Formula, Symmetry, Case, experiment, Theory, Result
LaYCu₂, "Fm3̄m, no. 225", -, -, PBEsol, calculated energy gap 0.0 eV
Ba₂ZrSnO₆, "Fm3̄m, no. 225", under 3 GPa, "BaZr0.5Sn0.5O3 (alloy, Pm-3m) at ambient pressure: band gap 4.2 eV (UV-vis diffuse reflectance at room temperature)", HISS, calculated energy gap 7.1 eV
Mg2SeTe, I-42d, -2.4% biaxial strain in the (001) plane, -, vdW-DF-cx, volume 30 Å³/atom
Mg₂CdZn₃S₆, "P3m1, no. 156", -, -, r²SCAN, me* 0.22 m_e